r2SCAN predicts that R-phase bismuth ferrite has a calculated largest eigenvalue gap in the neighborhood of the Fermi level of 1.855 eV and a calculated energy of the lowest unoccupied state relative to the highest occupied state of 1.855 eV.
HSE06 gives AlSnN2H in #187 a calculated largest eigenvalue gap in the neighborhood of the Fermi level of 1.201 eV and a calculated energy of the lowest unoccupied state relative to the highest occupied state of 1.201 eV.
LAK gives P_O (site 2 of 3) in calcium magnesium oxide CaMg4O5 in #166 (6.67% P-doped) a calculated largest eigenvalue gap in the neighborhood of the Fermi level of 3.369 eV and a calculated energy of the lowest unoccupied state relative to the highest occupied state of 0.000 eV.
HSE06@PBE predicts that a neutral Hf interstitial in Zn4HfSiO8 in I-4 (28-atom cell) has a calculated largest eigenvalue gap in the neighborhood of the Fermi level of 1.310 eV and a calculated energy of the lowest unoccupied state relative to the highest occupied state of 1.266 eV.
HSE06 predicts that the magnesium zinc oxide Mg3ZnO4 in #221 has a calculated largest eigenvalue gap in the neighborhood of the Fermi level of 3.931 eV and a calculated energy of the lowest unoccupied state relative to the highest occupied state of 3.931 eV.
r2SCAN predicts that the aluminum tantalum niobium oxide Al4TaNb3O16 in #71 has a calculated largest eigenvalue gap in the neighborhood of the Fermi level of 1.929 eV and a calculated energy of the lowest unoccupied state relative to the highest occupied state of 1.929 eV.
AM05 predicts that Cu_Cd in cubic perovskite cesium cadmium fluoride (1 in every 8 substituted) has a calculated largest eigenvalue gap in the neighborhood of the Fermi level of 2.133 eV and a calculated energy of the lowest unoccupied state relative to the highest occupied state of 0.000 eV.
PBE predicts that V_O^× in KCaCO3F in #187 (28 atoms/cell) has a calculated largest eigenvalue gap in the neighborhood of the Fermi level of 3.261 eV and a calculated energy of the lowest unoccupied state relative to the highest occupied state of 3.261 eV.
PW91 predicts that V_Zn^× (next to 3 Se and 1 Te) in Zn3SSeTe in #156 (biaxial ε∥ = +0.75%, (0001) plane in the ordered lattice's basis, cell size 24 atoms) has a calculated largest eigenvalue gap in the neighborhood of the Fermi level of 0.895 eV and a calculated energy of the lowest unoccupied state relative to the highest occupied state of 0.000 eV.
PBE predicts that V_As^× (next to 1 Al and 3 Ga) in CuPt-ordered GaAlAs2 (28 atoms/cell) has a calculated largest eigenvalue gap in the neighborhood of the Fermi level of 0.882 eV and a calculated energy of the lowest unoccupied state relative to the highest occupied state of 0.000 eV.
TPSS gives Au_Zn in wurtzite zinc sulfide in #186 (25% Au-doped) a calculated largest eigenvalue gap in the neighborhood of the Fermi level of 0.768 eV and a calculated energy of the lowest unoccupied state relative to the highest occupied state of 0.000 eV. Experimentally, undoped ZnS (2H, P63mc) has a band gap of 3.91 eV (2 K, gap at Gamma).
TASK predicts that Sb_Se in zirconium diselenide (ZrSe2) in #164 (biaxial ε∥ = +0.75% on (0001), doping level 1/18) has a calculated largest eigenvalue gap in the neighborhood of the Fermi level of 0.351 eV and a calculated energy of the lowest unoccupied state relative to the highest occupied state of 0.000 eV. Measurements on undoped ZrSe2 (P-3m1) find a band gap of 1.18 eV.
HSE06@PBE gives spinel zinc gallate a calculated largest eigenvalue gap in the neighborhood of the Fermi level of 4.019 eV and a calculated energy of the lowest unoccupied state relative to the highest occupied state of 4.019 eV.
HSE06@PBE gives W2S3Se in #156 a calculated largest eigenvalue gap in the neighborhood of the Fermi level of 1.315 eV and a calculated energy of the lowest unoccupied state relative to the highest occupied state of 1.315 eV.
HSE06 predicts that V_Se^× (7-fold site) in potassium manganese selenide K6MnSe4 in #186 (44 atoms/cell) has a calculated largest eigenvalue gap in the neighborhood of the Fermi level of 1.466 eV, a net magnetic moment of the simulation cell (spin only) of 20 Bohr magnetons and a highest spin moment of any atom of 4.439 Bohr magnetons.
PBEsol gives a neutral S vacancy in a sheet of WS2 (36-atom cell) a calculated largest eigenvalue gap in the neighborhood of the Fermi level of 1.300 eV and a calculated energy of the lowest unoccupied state relative to the highest occupied state of 1.300 eV.